r2SCAN+U+rVV10 gives Br6I2Tl3W (P-1, #2) an average volume per atom of 35 A^3/atom.
r2SCAN+rVV10 gives Y5Ge2Sb2 (Cmce) an average volume per atom of 26 A^3/atom.
r²SCAN gives Ge10Ir4Lu5 (P4/mbm, #127) an average volume per atom of 18 A^3/atom.
r2SCAN+rVV10 predicts that Br8Cu2Tl (P-1, #2) has an average volume per atom of 29 A^3/atom.
r2SCAN+rVV10 gives AuBiSe2 (R-3m, #166) an average volume per atom of 32 A^3/atom.
r²SCAN gives FeTaV (Imma, #74) an average volume per atom of 14 A^3/atom.
r²SCAN gives As2BaCdO7 (P-1, #2) an average volume per atom of 15 A^3/atom.
r²SCAN gives BInPt4 (C2/c, #15) an average volume per atom of 15 A^3/atom.
r²SCAN predicts that Hf3S4 (Cmmm, #65) has an average volume per atom of 19 A^3/atom.
As measured, YSF (P63/mmc) has a volume of 19.88 Å³/atom (diffraction). r²SCAN gives yttrium sulfofluoride (R-3m, #166) an average volume per atom of 20 A^3/atom.
r²SCAN predicts that Zr4Fe7Ge6 (Im-3m) has an average volume per atom of 15 A^3/atom.
r2SCAN+rVV10 predicts that Ag4Bi3GeTe8 (R-3m, #166) has an average volume per atom of 28 A^3/atom.
r2SCAN+rVV10 predicts that PaPuSe4Th2 (P2/m, #10) has an average volume per atom of 25 A^3/atom.
r2SCAN+rVV10 gives Cs2Te3Ti (Cmcm, #63) an average volume per atom of 42 A^3/atom.
r2SCAN+rVV10 gives ScTe4Y2 (C2/m, #12) an average volume per atom of 32 A^3/atom.
Experiment gives NdS2 (P4/nmm) a volume of 21.65 Å³/atom (diffraction). r²SCAN gives NdS2 (P4/nmm) an average volume per atom of 22 A^3/atom.